Relaxed structures from a DFT study of Pd on Ge's site in GeO2 (P3121)

They can include metastable forms and reference structures, such as a clean host or a free molecule. Learned potentials proposed many of the starting structures, and made any amorphous part.

A periodic cell (Ge23O48Pd, charge +1, atomic moments summing to 0.9 μB), relaxed in r2SCAN with forces of up to 0.11 eV/Å left:
72
Lattice="-4.9875 -8.6387 0 -9.9751 0 0 0 0 -11.3487" pbc="T T T"
Ge -11.062 -1.95 -11.346
O -6.707 -0.327 -11.103
O -9.239 -4.712 -10.868
O -1.726 -0.384 -10.87
O -4.233 -4.701 -10.836
O -13.881 -7.525 -10.201
O -8.782 -7.331 -9.955
O -6.27 -2.918 -9.966
O -11.28 -3.007 -9.94
Pd -12.494 -8.61 -9.466
Ge -10.244 -4.346 -9.469
Ge -5.262 -4.29 -9.452
Ge -2.726 -0.004 -9.465
O -11.251 -5.72 -8.95
O -6.288 -5.64 -8.993
O -3.793 -1.315 -8.967
O -8.866 -1.131 -8.775
O -6.71 -8.264 -8.062
O -9.21 -3.928 -8.092
O -4.254 -3.932 -8.054
O -11.722 -8.298 -7.811
Ge -6.075 -6.696 -7.586
Ge -3.599 -2.372 -7.565
Ge -11.031 -6.64 -7.458
Ge -8.586 -2.391 -7.506
O -9.358 -6.92 -7.051
O -4.378 -6.877 -7.136
O -6.9 -2.613 -7.082
O -1.925 -2.624 -7.083
O -6.866 -6.004 -6.164
O -4.42 -1.666 -6.169
O -11.904 -5.959 -6.105
O -9.411 -1.736 -6.098
Ge -3.624 -6.228 -5.673
Ge -6.084 -1.921 -5.663
Ge -1.13 -1.943 -5.66
Ge -8.526 -6.232 -5.638
O -9.216 -4.675 -5.198
O -4.246 -4.662 -5.182
O -6.737 -0.357 -5.182
O -1.741 -0.361 -5.199
O -13.808 -7.321 -4.305
O -8.765 -7.297 -4.256
O -11.303 -3.007 -4.266
O -6.293 -2.971 -4.265
Ge -10.24 -4.329 -3.796
Ge -5.26 -4.309 -3.779
Ge -7.771 0 -3.791
Ge -2.748 -0.009 -3.793
O -11.276 -5.666 -3.31
O -6.332 -5.627 -3.318
O -3.775 -1.357 -3.326
O -8.808 -1.328 -3.283
O -11.739 -8.277 -2.391
O -6.732 -8.285 -2.387
O -9.228 -3.98 -2.392
O -4.24 -3.968 -2.372
Ge -11.076 -6.717 -1.911
Ge -6.132 -6.699 -1.931
Ge -8.604 -2.412 -1.907
Ge -3.546 -2.412 -1.933
O -4.43 -6.887 -1.506
O -6.912 -2.677 -1.463
O -9.414 -6.98 -1.402
O -1.885 -2.648 -1.414
O -11.899 -6.028 -0.494
O -6.916 -6.029 -0.497
O -9.369 -1.76 -0.452
O -4.374 -1.713 -0.525
Ge -3.619 -6.231 -0.093
Ge -6.046 -1.994 -0.105
Ge -8.589 -6.274 -0.009

A periodic cell (Ge23O48Pd, charge +1, atomic moments summing to 0.9 μB), relaxed in r2SCAN with forces of up to 0.15 eV/Å left:
72
Lattice="-4.9875 -8.6387 0 -9.9751 0 0 0 0 -11.3487" pbc="T T T"
Ge -6.165 -1.877 -11.312
O -9.298 -4.727 -10.894
O -4.295 -4.602 -10.877
O -1.804 -0.402 -10.883
O -6.602 -0.178 -10.811
O -14.073 -7.458 -10.329
O -11.362 -3.052 -9.959
O -8.765 -7.294 -9.914
O -6.377 -2.921 -9.909
Ge -10.279 -4.351 -9.482
Ge -5.298 -4.246 -9.456
Ge -7.722 -8.633 -9.444
Pd -12.631 -8.227 -9.365
O -6.275 -5.638 -9.004
O -8.749 -1.098 -8.962
O -11.218 -5.778 -8.916
O -3.803 -1.289 -8.923
O -9.206 -3.838 -8.168
O -6.637 -8.277 -8.09
O -4.264 -3.924 -8.069
O -11.557 -8.343 -7.812
Ge -6 -6.708 -7.624
Ge -8.531 -2.302 -7.622
Ge -3.595 -2.378 -7.549
Ge -10.893 -6.697 -7.419
O -4.265 -6.875 -7.243
O -9.2 -6.861 -7.064
O -1.92 -2.667 -7.102
O -6.884 -2.6 -7.102
O -9.394 -1.668 -6.218
O -11.812 -6.009 -6.091
O -6.721 -6.048 -6.148
O -4.406 -1.692 -6.137
Ge -13.525 -6.256 -5.719
Ge -11.053 -1.974 -5.71
Ge -6.085 -1.929 -5.666
Ge -8.386 -6.239 -5.604
O -9.111 -4.698 -5.168
O -4.188 -4.703 -5.19
O -1.759 -0.43 -5.211
O -6.705 -0.37 -5.137
O -13.82 -7.363 -4.382
O -8.727 -7.336 -4.273
O -11.222 -3.038 -4.315
O -6.305 -3.027 -4.308
Ge -10.187 -4.361 -3.802
Ge -5.268 -4.362 -3.829
Ge -2.769 -0.095 -3.807
Ge -7.789 -0.015 -3.787
O -6.39 -5.658 -3.398
O -11.26 -5.67 -3.31
O -3.862 -1.374 -3.304
O -8.84 -1.344 -3.31
O -6.754 -8.334 -2.405
O -9.219 -3.985 -2.37
O -4.346 -3.983 -2.364
O -11.842 -8.252 -2.338
Ge -6.211 -6.718 -1.996
Ge -11.138 -6.703 -1.888
Ge -8.662 -2.388 -1.895
Ge -3.706 -2.413 -1.884
O -4.492 -6.822 -1.605
O -9.487 -7.011 -1.369
O -2.032 -2.668 -1.406
O -6.98 -2.514 -1.379
O -6.969 -6.039 -0.552
O -11.993 -5.996 -0.495
O -9.49 -1.748 -0.477
O -4.492 -1.678 -0.469
Ge -3.743 -6.135 -0.177
Ge -8.625 -6.287 -0.008
Ge -1.197 -1.978 -0.013

A periodic cell (Ge23O48Pd, charge +1, atomic moments summing to 2.7 μB), relaxed in r2SCAN:
72
Lattice="-4.9875 -8.6387 0 -9.9751 0 0 0 0 -11.3487" pbc="T T T"
Ge -11.076 -1.962 -11.342
O -9.27 -4.716 -10.869
O -1.702 -0.377 -10.866
O -6.399 -0.191 -10.872
O -4.236 -4.73 -10.812
O -13.948 -7.687 -10.446
O -6.278 -2.906 -9.984
O -8.752 -7.313 -9.943
O -11.31 -3.014 -9.934
Ge -10.275 -4.357 -9.468
Ge -5.289 -4.28 -9.459
Pd -7.662 -0.006 -9.465
Ge -2.712 -0.001 -9.466
O -6.321 -5.625 -8.995
O -3.758 -1.332 -8.99
O -11.27 -5.726 -8.942
O -8.963 -0.953 -8.477
O -11.384 -8.448 -8.061
O -6.693 -8.26 -8.064
O -9.218 -3.91 -8.117
O -4.285 -3.924 -8.056
Ge -6.091 -6.678 -7.587
Ge -3.607 -2.374 -7.575
Ge -10.975 -6.758 -7.533
Ge -8.66 -2.407 -7.423
O -4.377 -6.857 -7.191
O -9.291 -6.886 -7.088
O -6.952 -2.608 -7.081
O -1.946 -2.647 -7.051
O -11.861 -6.133 -6.152
O -4.439 -1.652 -6.192
O -6.853 -5.996 -6.145
O -9.449 -1.812 -5.976
Ge -13.567 -6.262 -5.719
Ge -6.097 -1.922 -5.679
Ge -8.527 -6.208 -5.639
Ge -1.19 -1.97 -5.604
O -9.216 -4.655 -5.184
O -4.176 -4.682 -5.204
O -6.783 -0.377 -5.195
O -1.787 -0.371 -5.192
O -13.833 -7.342 -4.348
O -8.797 -7.282 -4.265
O -6.264 -2.992 -4.293
O -11.34 -3.031 -4.209
Ge -10.21 -4.308 -3.756
Ge -5.222 -4.33 -3.822
Ge -7.795 -0.001 -3.79
Ge -2.794 0.001 -3.792
O -6.347 -5.609 -3.368
O -11.25 -5.648 -3.288
O -3.804 -1.361 -3.323
O -8.84 -1.303 -3.232
O -11.775 -8.261 -2.384
O -6.779 -8.266 -2.389
O -9.164 -3.959 -2.374
O -4.23 -3.981 -2.393
Ge -6.176 -6.672 -1.973
Ge -11.087 -6.716 -1.901
Ge -8.575 -2.381 -1.86
Ge -3.536 -2.428 -1.944
O -4.461 -6.833 -1.598
O -9.428 -6.989 -1.389
O -1.863 -2.646 -1.434
O -6.87 -2.512 -1.427
O -11.94 -6.031 -0.498
O -6.934 -5.997 -0.527
O -4.301 -1.74 -0.501
O -9.363 -1.787 -0.388
Ge -3.672 -6.234 -0.153
Ge -8.596 -6.267 -0.006
Ge -5.983 -1.881 -0.049

A periodic cell (Ge23O48Pd, atomic moments summing to 1.8 μB), relaxed in r2SCAN with forces of up to 0.15 eV/Å left:
72
Lattice="-4.9875 -8.6387 0 -9.9751 0 0 0 0 -11.3487" pbc="T T T"
Ge -13.572 -6.346 -11.318
Ge -10.991 -1.979 -11.298
O -6.545 -0.26 -11.076
O -4.247 -4.764 -10.837
O -9.243 -4.742 -10.836
O -1.638 -0.4 -10.844
O -13.885 -7.516 -10.047
O -8.771 -7.379 -10.022
O -6.227 -2.882 -10.029
O -11.289 -3.067 -9.939
Pd -7.692 -0.414 -9.558
Ge -5.283 -4.298 -9.491
Ge -2.711 -0.026 -9.491
Ge -10.293 -4.438 -9.449
O -11.35 -5.771 -8.996
O -6.364 -5.596 -8.991
O -3.738 -1.38 -9.035
O -9.148 -1.195 -8.628
O -11.49 -8.542 -8.084
O -4.31 -3.935 -8.061
O -6.797 -8.237 -8.041
O -9.299 -4.045 -8.036
Ge -11.122 -6.867 -7.618
Ge -6.162 -6.662 -7.588
Ge -3.64 -2.38 -7.588
Ge -8.758 -2.48 -7.44
O -9.428 -6.933 -7.127
O -4.487 -6.906 -7.115
O -7.039 -2.67 -7.09
O -1.993 -2.635 -7.015
O -11.932 -6.167 -6.21
O -6.982 -5.97 -6.182
O -4.511 -1.646 -6.238
O -9.482 -1.843 -5.97
Ge -3.64 -6.266 -5.71
Ge -8.665 -6.206 -5.715
Ge -6.172 -1.933 -5.732
Ge -1.22 -1.94 -5.586
O -4.202 -4.666 -5.232
O -9.306 -4.648 -5.201
O -6.855 -0.389 -5.237
O -1.769 -0.32 -5.192
O -13.832 -7.304 -4.293
O -8.84 -7.258 -4.3
O -6.261 -2.965 -4.303
O -11.371 -2.99 -4.175
Ge -12.78 -8.625 -3.793
Ge -7.762 -8.547 -3.796
Ge -5.189 -4.274 -3.817
Ge -10.243 -4.283 -3.744
O -11.283 -5.614 -3.267
O -6.251 -5.578 -3.303
O -3.731 -1.31 -3.327
O -8.83 -1.276 -3.19
O -11.69 -8.262 -2.455
O -6.754 -8.194 -2.396
O -9.155 -3.94 -2.389
O -4.125 -3.933 -2.445
Ge -3.418 -2.396 -1.975
Ge -11.099 -6.704 -1.892
Ge -6.064 -6.648 -1.913
Ge -8.52 -2.387 -1.854
O -4.391 -6.907 -1.46
O -6.809 -2.596 -1.48
O -9.41 -6.942 -1.445
O -1.753 -2.605 -1.436
O -11.91 -6.023 -0.481
O -6.911 -5.983 -0.508
O -4.224 -1.739 -0.537
O -9.266 -1.805 -0.341
Ge -5.915 -1.889 -0.129
Ge -8.58 -6.277 -0.037

A periodic cell (Ge23O48Pd, atomic moments summing to 1.8 μB), relaxed in r2SCAN:
72
Lattice="-4.9875 -8.6387 0 -9.9751 0 0 0 0 -11.3487" pbc="T T T"
Ge -11.119 -1.999 -11.314
O -7.025 -0.333 -11.098
O -4.276 -4.519 -10.959
O -9.182 -4.674 -10.825
O -1.719 -0.408 -10.816
O -8.795 -7.318 -9.96
O -11.26 -3.048 -9.897
O -6.249 -2.878 -9.908
O -13.5 -6.845 -9.828
Pd -13.05 -8.633 -9.458
Ge -5.231 -4.247 -9.49
Ge -2.765 0.001 -9.455
Ge -10.206 -4.38 -9.413
O -8.589 -1.756 -9.06
O -11.218 -5.754 -9
O -6.269 -5.594 -9.016
O -3.808 -1.318 -8.947
O -6.717 -8.225 -8.086
O -4.206 -3.955 -8.078
O -9.243 -4.107 -7.95
O -12.032 -8.295 -7.802
Ge -6.148 -6.633 -7.589
Ge -3.606 -2.386 -7.555
Ge -11.206 -6.75 -7.542
Ge -8.557 -2.553 -7.47
O -1.923 -2.589 -7.087
O -9.54 -7.05 -7.02
O -4.506 -6.913 -7.041
O -6.895 -2.753 -6.95
O -7.026 -5.968 -6.218
O -11.981 -5.898 -6.194
O -9.411 -1.684 -6.192
O -4.419 -1.706 -6.142
Ge -8.677 -6.267 -5.694
Ge -3.653 -6.214 -5.665
Ge -1.113 -1.895 -5.683
Ge -6.081 -1.933 -5.614
O -9.247 -4.668 -5.212
O -4.306 -4.656 -5.171
O -6.71 -0.353 -5.161
O -1.744 -0.328 -5.193
O -13.774 -7.289 -4.266
O -11.285 -2.946 -4.275
O -8.778 -7.283 -4.249
O -6.289 -2.937 -4.175
Ge -12.733 -8.622 -3.778
Ge -7.737 -8.621 -3.778
Ge -10.261 -4.3 -3.817
Ge -5.277 -4.306 -3.74
O -11.262 -5.677 -3.387
O -6.286 -5.666 -3.27
O -8.777 -1.322 -3.288
O -3.786 -1.32 -3.296
O -6.712 -8.288 -2.375
O -11.712 -8.246 -2.386
O -9.278 -3.955 -2.394
O -4.248 -3.94 -2.356
Ge -11.063 -6.673 -1.943
Ge -6.086 -6.724 -1.87
Ge -8.62 -2.401 -1.894
Ge -3.671 -2.348 -1.862
O -9.407 -6.925 -1.41
O -6.968 -2.712 -1.377
O -4.416 -6.948 -1.341
O -2.019 -2.654 -1.344
O -11.878 -5.837 -0.616
O -6.908 -6.041 -0.467
O -9.474 -1.721 -0.508
O -4.528 -1.581 -0.522
Ge -3.556 -6.06 -0.078
Ge -8.59 -6.245 0.001
Ge -6.199 -1.877 -0.015

A periodic cell (Ge23O48Pd, charge -2), relaxed in r2SCAN with forces of up to 0.15 eV/Å left:
72
Lattice="-4.9875 -8.6387 0 -9.9751 0 0 0 0 -11.3487" pbc="T T T"
Ge -13.604 -6.32 -11.262
Ge -10.987 -2.196 -11.224
O -6.273 -0.04 -10.978
O -1.594 -0.576 -10.855
O -9.279 -4.831 -10.773
O -4.273 -4.705 -10.846
O -13.912 -7.545 -10.088
O -6.272 -2.776 -10.091
O -8.552 -7.363 -10.027
O -11.392 -3.342 -9.935
Pd -7.802 -0.593 -9.789
Ge -5.312 -4.167 -9.535
Ge -2.571 -0.06 -9.491
Ge -10.343 -4.663 -9.36
O -6.348 -5.508 -9.01
O -3.647 -1.358 -9.014
O -11.281 -6.089 -8.91
O -9.348 -1.422 -8.851
O -6.677 -8.197 -8.054
O -4.326 -3.865 -8.098
O -9.381 -4.158 -7.963
Ge -6.078 -6.597 -7.637
Ge -8.828 -2.498 -7.593
Ge -3.618 -2.348 -7.557
O -6.479 -0.184 -7.585
Ge -11.098 -7.119 -7.443
O -7.11 -2.694 -7.176
O -9.362 -6.997 -7.061
O -4.418 -6.836 -7.121
O -1.982 -2.651 -6.979
O -11.893 -6.142 -6.163
O -6.907 -5.946 -6.21
O -4.482 -1.594 -6.235
Ge -6.265 -1.549 -6.088
O -9.434 -1.885 -6.026
Ge -8.579 -6.197 -5.719
Ge -3.609 -6.207 -5.682
Ge -1.142 -1.977 -5.576
O -4.163 -4.582 -5.296
O -9.283 -4.681 -5.18
O -1.678 -0.353 -5.164
O -6.808 -0.191 -5.072
O -6.287 -2.727 -4.586
O -13.906 -7.238 -4.268
O -8.713 -7.222 -4.281
O -11.32 -3.038 -4.171
Ge -5.273 -4.018 -4.022
Ge -7.641 -8.509 -3.772
Ge -12.853 -8.555 -3.715
Ge -10.218 -4.351 -3.723
O -6.279 -5.367 -3.417
O -3.623 -1.228 -3.251
O -11.248 -5.664 -3.191
O -8.911 -1.236 -3.173
O -4.223 -3.821 -2.591
O -6.62 -8.025 -2.432
O -9.08 -3.968 -2.421
O -11.852 -8.218 -2.3
Ge -5.997 -6.419 -2.029
Ge -3.42 -2.405 -1.952
Ge -8.517 -2.385 -1.882
Ge -11.129 -6.712 -1.752
O -4.351 -6.698 -1.512
O -6.793 -2.446 -1.52
O -9.415 -6.972 -1.415
O -1.776 -2.731 -1.404
O -6.912 -5.838 -0.616
O -4.213 -1.77 -0.519
O -11.934 -5.915 -0.411
O -9.302 -1.976 -0.356
Ge -8.517 -6.283 -0.057
Ge -5.932 -1.673 -0.149

A periodic cell (Ge23O48Pd, charge -2), relaxed in r2SCAN with forces of up to 0.24 eV/Å left:
72
Lattice="-4.9875 -8.6387 0 -9.9751 0 0 0 0 -11.3487" pbc="T T T"
Ge -11.076 -2.134 -11.265
Ge -5.964 -1.673 -11.271
O -4.168 -4.874 -10.778
O -9.275 -4.802 -10.799
O -1.691 -0.531 -10.846
O -6.173 -0.011 -10.781
O -13.972 -7.953 -10.658
O -8.603 -7.327 -9.97
O -6.216 -2.942 -10.026
O -11.392 -3.246 -9.925
Ge -5.241 -4.31 -9.513
Ge -2.667 -0.069 -9.464
Ge -10.324 -4.56 -9.386
Pd -7.674 -0.146 -9.41
O -6.319 -5.621 -9.005
O -3.718 -1.395 -9
O -11.272 -5.982 -8.939
O -9.262 -1.006 -8.497
O -4.273 -3.951 -8.067
O -6.789 -8.254 -7.999
O -9.353 -3.996 -8.026
O -6.369 -0.212 -7.734
Ge -6.145 -6.672 -7.595
Ge -3.62 -2.401 -7.558
Ge -11.091 -7.112 -7.545
Ge -8.811 -2.365 -7.531
O -9.379 -6.967 -7.084
O -4.465 -6.877 -7.131
O -7.114 -2.723 -7.109
O -1.975 -2.643 -6.981
O -11.914 -6.212 -6.227
O -6.947 -5.971 -6.183
O -4.475 -1.671 -6.205
Ge -6.233 -1.705 -5.967
O -9.438 -1.94 -5.9
Ge -3.618 -6.256 -5.714
Ge -8.629 -6.204 -5.702
Ge -1.168 -1.975 -5.554
O -4.168 -4.642 -5.261
O -9.3 -4.67 -5.184
O -6.848 -0.261 -5.155
O -1.746 -0.362 -5.147
O -6.282 -2.792 -4.48
O -13.883 -7.294 -4.306
O -8.782 -7.247 -4.278
O -11.363 -3.031 -4.149
Ge -5.273 -4.116 -3.97
Ge -7.714 -8.535 -3.753
Ge -12.82 -8.587 -3.733
Ge -10.2 -4.291 -3.715
O -6.342 -5.428 -3.422
O -11.206 -5.641 -3.221
O -3.733 -1.224 -3.222
O -8.885 -1.217 -3.109
O -4.277 -3.842 -2.529
O -11.761 -8.226 -2.368
O -6.673 -8.076 -2.416
O -9.064 -3.919 -2.41
Ge -6.046 -6.47 -2.028
Ge -3.536 -2.385 -1.906
Ge -11.064 -6.71 -1.817
Ge -8.518 -2.349 -1.793
O -4.351 -6.613 -1.672
O -9.364 -6.968 -1.421
O -1.861 -2.692 -1.422
O -6.822 -2.368 -1.353
O -6.895 -5.889 -0.577
O -11.906 -5.976 -0.466
O -4.266 -1.783 -0.436
O -9.371 -1.985 -0.301
Ge -13.58 -6.446 -0.054
Ge -8.521 -6.28 -0.025

A periodic cell (Ge23O48Pd, charge -3, atomic moments summing to 0.9 μB), relaxed in r2SCAN with forces of up to 0.28 eV/Å left:
72
Lattice="-4.9875 -8.6387 0 -9.9751 0 0 0 0 -11.3487" pbc="T T T"
Ge -13.551 -6.352 -11.23
Ge -6.154 -1.768 -11.225
O -4.233 -4.716 -10.921
O -9.233 -4.614 -10.894
O -1.776 -0.316 -10.943
O -6.623 -0.197 -10.694
O -8.763 -7.256 -10
O -6.281 -3.012 -9.955
O -11.264 -2.928 -9.976
O -13.862 -7.279 -9.814
Ge -7.756 -8.618 -9.523
Ge -5.21 -4.324 -9.516
Ge -10.192 -4.231 -9.423
O -8.837 -1.569 -9.133
O -6.286 -5.619 -8.971
O -11.339 -5.48 -9.026
O -3.776 -1.322 -9.006
Pd -12.638 -8.541 -8.782
O -6.733 -8.277 -8.132
O -4.197 -3.95 -8.115
O -9.144 -4.034 -8.044
Ge -11.338 -6.814 -7.82
Ge -8.323 -2.448 -7.659
Ge -6.13 -6.711 -7.597
Ge -3.598 -2.378 -7.587
O -6.791 -1.261 -7.626
O -9.62 -7.015 -7.226
O -1.925 -2.629 -7.103
O -4.507 -6.972 -6.988
O -7.137 -3.294 -6.529
O -11.958 -6.004 -6.284
O -9.339 -1.671 -6.307
O -7.069 -6.168 -6.218
O -4.444 -1.756 -6.188
Ge -6.211 -1.898 -5.882
Ge -8.784 -6.331 -5.848
Ge -10.966 -1.926 -5.773
Ge -3.605 -6.208 -5.668
O -9.318 -4.769 -5.238
O -4.266 -4.642 -5.216
O -1.692 -0.384 -5.239
O -6.661 -0.289 -5.189
O -8.848 -7.371 -4.4
O -11.196 -2.941 -4.323
O -13.725 -7.251 -4.239
O -6.113 -2.686 -4.187
Ge -7.707 -8.598 -3.867
Ge -12.669 -8.61 -3.819
Ge -10.22 -4.31 -3.812
Ge -5.233 -4.133 -3.817
O -8.729 -1.31 -3.352
O -11.289 -5.6 -3.264
O -6.247 -5.492 -3.293
O -3.721 -1.252 -3.24
O -6.689 -8.129 -2.497
O -11.723 -8.247 -2.362
O -9.16 -3.921 -2.442
O -4.155 -3.895 -2.427
Ge -11.111 -6.678 -1.866
Ge -6.032 -6.595 -1.931
Ge -8.539 -2.344 -1.931
Ge -3.606 -2.328 -1.845
O -9.406 -6.864 -1.446
O -4.402 -6.92 -1.377
O -1.922 -2.575 -1.389
O -6.913 -2.546 -1.316
O -9.424 -1.582 -0.616
O -11.916 -5.988 -0.475
O -6.919 -5.952 -0.535
O -4.453 -1.675 -0.453
Ge -8.592 -6.171 -0.036
Ge -11.034 -1.875 -0.007

A periodic cell (Ge23O48Pd, charge -3, atomic moments summing to 0.9 μB), relaxed in r2SCAN with forces of up to 0.21 eV/Å left:
72
Lattice="-4.9875 -8.6387 0 -9.9751 0 0 0 0 -11.3487" pbc="T T T"
Ge -3.763 -6.173 -11.223
Ge -10.991 -2.086 -11.226
O -4.352 -4.504 -10.938
O -1.613 -0.469 -10.864
O -9.3 -4.785 -10.827
O -6.288 -2.581 -10.07
O -8.609 -7.309 -10
O -4.23 -7.198 -9.921
O -11.312 -3.195 -9.891
Ge -5.35 -3.993 -9.575
Ge -7.56 -8.608 -9.479
Ge -10.312 -4.583 -9.378
O -6.421 -5.308 -9.025
O -3.548 -1.329 -8.97
Pd -12.778 -8.293 -8.94
O -11.321 -5.939 -8.91
O -9.095 -1.355 -8.848
O -6.662 -8.063 -8.078
O -4.326 -3.797 -8.141
O -9.3 -4.149 -8
Ge -6.121 -6.432 -7.69
O -6.205 -0.332 -7.66
Ge -8.723 -2.502 -7.625
Ge -11.228 -7.132 -7.503
Ge -3.55 -2.341 -7.53
O -9.478 -6.975 -7.108
O -4.492 -6.695 -7.099
O -7.036 -2.81 -7.134
O -1.954 -2.778 -6.942
O -7.009 -5.889 -6.25
O -4.412 -1.638 -6.171
O -11.928 -6.205 -6.107
Ge -6.206 -1.627 -6.096
O -9.395 -2.017 -6.027
Ge -8.663 -6.242 -5.754
Ge -3.649 -6.193 -5.639
Ge -11.05 -2.187 -5.513
O -7.028 -0.269 -5.291
O -4.153 -4.561 -5.212
O -9.396 -4.811 -5.058
O -1.618 -0.543 -5.146
O -6.253 -2.684 -4.519
O -8.7 -7.363 -4.383
O -13.985 -7.284 -4.278
O -11.353 -3.216 -4.105
Ge -5.279 -4.007 -3.949
Ge -7.622 -8.616 -3.827
Ge -7.948 -0.01 -3.828
Ge -10.333 -4.587 -3.563
O -6.294 -5.38 -3.421
O -8.986 -1.34 -3.27
O -3.639 -1.283 -3.246
O -11.31 -5.892 -2.976
O -11.84 -8.425 -2.491
O -6.63 -8.066 -2.483
O -4.284 -3.818 -2.487
O -9.145 -4.039 -2.347
Ge -6.045 -6.46 -2.045
Ge -8.587 -2.423 -1.919
Ge -3.509 -2.373 -1.866
Ge -11.246 -7.088 -1.484
O -4.422 -6.721 -1.458
O -6.881 -2.494 -1.478
O -9.456 -7.032 -1.388
O -1.862 -2.688 -1.329
O -6.962 -5.871 -0.641
O -4.34 -1.636 -0.513
O -12.048 -5.94 -0.379
O -9.342 -1.85 -0.429
Ge -6.085 -1.539 -0.174
Ge -8.575 -6.271 -0.077
O -11.442 -8.478 -0.008

A periodic cell (Ge23O48Pd, charge -4), relaxed in r2SCAN with forces of up to 0.30 eV/Å left:
72
Lattice="-4.9875 -8.6387 0 -9.9751 0 0 0 0 -11.3487" pbc="T T T"
Ge -8.49 -6.38 -11.3
O -2.018 -0.382 -11.274
Ge -10.932 -1.836 -11.179
Ge -3.693 -6.239 -11.144
O -4.332 -4.572 -10.942
O -9.196 -4.834 -10.836
O -11.405 -3.295 -10.223
O -6.224 -2.579 -10.061
O -8.36 -7.294 -9.83
O -4.204 -7.107 -9.756
Ge -5.282 -3.995 -9.575
Ge -10.262 -4.4 -9.486
O -10.512 -0.987 -9.489
Ge -2.185 -0.011 -9.489
O -6.41 -5.219 -8.96
O -3.382 -1.244 -8.951
O -11.305 -5.686 -8.895
Pd -8.696 -0.301 -8.889
O -11.81 -8.444 -8.179
O -9.236 -3.851 -8.164
O -4.259 -3.758 -8.148
O -6.744 -7.943 -7.888
Ge -8.547 -2.246 -7.687
Ge -11.208 -6.93 -7.636
Ge -6.153 -6.337 -7.618
Ge -3.463 -2.294 -7.577
O -9.503 -7.03 -7.108
O -4.501 -6.599 -7.064
O -6.909 -2.807 -7.084
O -1.925 -2.858 -6.929
O -7.055 -5.776 -6.187
O -4.41 -1.606 -6.232
O -11.888 -6.181 -6.139
O -9.3 -2.061 -6.015
Ge -6.089 -1.959 -5.804
Ge -8.682 -6.294 -5.748
Ge -3.584 -6.196 -5.638
Ge -10.962 -2.244 -5.554
O -6.861 -0.439 -5.34
O -1.61 -0.616 -5.213
O -9.452 -4.883 -5.057
O -4.07 -4.587 -5.116
O -8.655 -7.425 -4.386
O -13.826 -7.358 -4.32
O -6.143 -2.885 -4.281
O -11.299 -3.217 -4.11
Ge -7.775 -0.066 -3.875
Ge -2.6 -0.07 -3.872
Ge -5.094 -4.18 -3.728
Ge -10.308 -4.588 -3.525
O -6.116 -5.549 -3.313
O -3.625 -1.351 -3.257
O -8.845 -1.346 -3.28
O -11.259 -5.891 -2.902
O -11.588 -8.445 -2.618
O -6.514 -8.207 -2.576
O -9.056 -4.04 -2.39
O -4.029 -3.91 -2.368
Ge -5.984 -6.663 -1.94
Ge -8.546 -2.43 -1.898
Ge -3.322 -2.372 -1.83
O -6.833 -2.566 -1.48
Ge -11.165 -7.156 -1.447
O -1.643 -2.556 -1.416
O -9.386 -7.085 -1.3
O -4.361 -6.915 -1.341
O -6.91 -5.956 -0.626
O -4.296 -1.76 -0.517
O -12.002 -6.023 -0.35
O -9.241 -1.785 -0.419
Ge -6.023 -1.595 -0.204
O -11.436 -8.548 -0.079

A periodic cell (Ge23O48Pd, charge -3, atomic moments summing to 0.9 μB), relaxed in r2SCAN with forces of up to 0.17 eV/Å left:
72
Lattice="-4.9875 -8.6387 0 -9.9751 0 0 0 0 -11.3487" pbc="T T T"
Ge -8.498 -6.379 -11.322
Ge -3.677 -6.21 -11.172
Ge -10.927 -1.892 -11.213
O -1.921 -0.382 -11.221
O -9.206 -4.835 -10.851
O -4.317 -4.552 -10.945
O -11.384 -3.26 -10.151
O -6.208 -2.56 -10.057
O -8.409 -7.314 -9.855
O -4.146 -7.069 -9.754
Ge -5.275 -3.986 -9.579
Ge -7.22 -8.629 -9.474
Ge -10.246 -4.419 -9.486
O -10.423 -0.935 -9.469
O -6.402 -5.222 -8.979
O -11.302 -5.696 -8.9
O -3.359 -1.267 -8.943
Pd -8.702 -0.256 -8.91
O -11.906 -8.397 -8.192
O -9.207 -3.865 -8.174
O -4.252 -3.771 -8.147
O -6.729 -7.937 -7.905
Ge -8.534 -2.273 -7.677
Ge -11.235 -6.892 -7.604
Ge -6.155 -6.319 -7.621
Ge -3.457 -2.317 -7.56
O -9.538 -7.064 -7.098
O -4.508 -6.606 -7.061
O -6.885 -2.772 -7.11
O -1.9 -2.848 -6.935
O -7.078 -5.774 -6.206
O -4.404 -1.612 -6.227
O -11.918 -6.169 -6.119
O -9.297 -2.037 -6.037
Ge -6.082 -1.957 -5.788
Ge -8.694 -6.311 -5.747
Ge -3.619 -6.192 -5.616
Ge -10.957 -2.238 -5.543
O -6.872 -0.434 -5.36
O -1.598 -0.609 -5.205
O -9.459 -4.889 -5.075
O -4.105 -4.581 -5.113
O -8.657 -7.437 -4.388
O -13.842 -7.366 -4.31
O -6.176 -2.889 -4.277
O -11.287 -3.217 -4.106
Ge -7.776 -0.068 -3.879
Ge -2.599 -0.077 -3.865
Ge -5.129 -4.186 -3.72
Ge -10.299 -4.596 -3.531
O -6.138 -5.566 -3.313
O -8.837 -1.358 -3.285
O -3.624 -1.37 -3.273
O -11.254 -5.902 -2.92
O -11.589 -8.458 -2.62
O -6.539 -8.222 -2.542
O -9.052 -4.05 -2.387
O -4.065 -3.92 -2.356
Ge -5.989 -6.672 -1.936
Ge -8.525 -2.442 -1.908
Ge -3.348 -2.384 -1.841
Ge -11.162 -7.155 -1.465
O -6.817 -2.571 -1.474
O -1.671 -2.586 -1.406
O -9.382 -7.098 -1.315
O -4.361 -6.916 -1.34
O -6.899 -5.975 -0.604
O -4.274 -1.722 -0.516
O -11.983 -6.008 -0.364
O -9.236 -1.814 -0.419
Ge -6.008 -1.583 -0.209
O -11.445 -8.542 -0.078
